First-principles data

## In4 S1 Se1 Te2 in P3m1, -3% biaxial strain parallel to (0001)
SevenNet-l3i5+D3(BJ) (machine-learned potential) results
strain energy E_s: 10.43 meV/atom
mean in-plane stress (negative in compression): -1.756 GPa

## C2 Cr1 Nb1 in R-3m
r2SCAN meta-GGA results
density of states within about 0.2 eV of the Fermi energy: 0.388 states/eV per atom
Fermi-surface average of v_F: 4.720 10⁵ m/s
DOS spin polarization near E_F: 26.75 %
highest spin magnetic moment among all atomic sites: 2.357 μ_B

## WMoS2Se2 in Cm, +1.2% uniaxial strain along [001]
DFT (PBE) results
orientationally averaged effective hole mass (harmonic average): 0.720 m0

## Mo1 Te4 Ti1 in P2₁/m, -3% biaxial strain parallel to (001)
PBE+D3(BJ) results
volume: 24 Å3/atom

## platinum disulphide (PtS₂), sheet
DFT (PBE) results
mean in-plane stiffness (2D Young's modulus): 81.11 N/m

## KTaO3 in Pm-3m
vdW-DF-cx results
volume: 13 Å3/atom
expt.: volume 12.69 Å³/atom (298 K, diffraction)

## Cd5 Hg1 Te6 in P3m1
DFT-LDA results
remark: doubtful: the gap is so narrow that the bands may be inverted
orientationally averaged effective hole mass (harmonic average): 0.077 m0

## gamma-Zn₃P₂O₈ in P2₁/c
DFT (PBEsol) results
orientationally averaged effective hole mass (harmonic average): 2.041 m0

## fluorite-type Al₂Cu
DFT-LDA results
calculated VBM–CBM gap: 0.0 eV
expt.: Al2Cu (Al2Cu type, I4/mcm): band gap 0 eV (a metal, no gap)

## ordered Ga₀.₅Al₀.₅P in P3m1
SevenNet-l3i5+D3(BJ) (machine-learned potential) results
c44: 32.87 GPa
Poisson's ratio from the Hill-averaged bulk and shear moduli: 0.299
empirical Vickers hardness estimate: 6.125 GPa
longitudinal sound velocity v_l (polycrystalline): 6.587 km/s
S-wave velocity of the polycrystalline material: 3.527 km/s
Θ_D (elastic): 430.6 K

## TaNbP2 in Imm2
DFT (PBEsol) results
volume: 16 Å3/atom

## Rh2 Sn1 in Pnma
r2SCAN meta-GGA results
density of states within about 0.4 eV of the Fermi energy: 0.693 states/eV per atom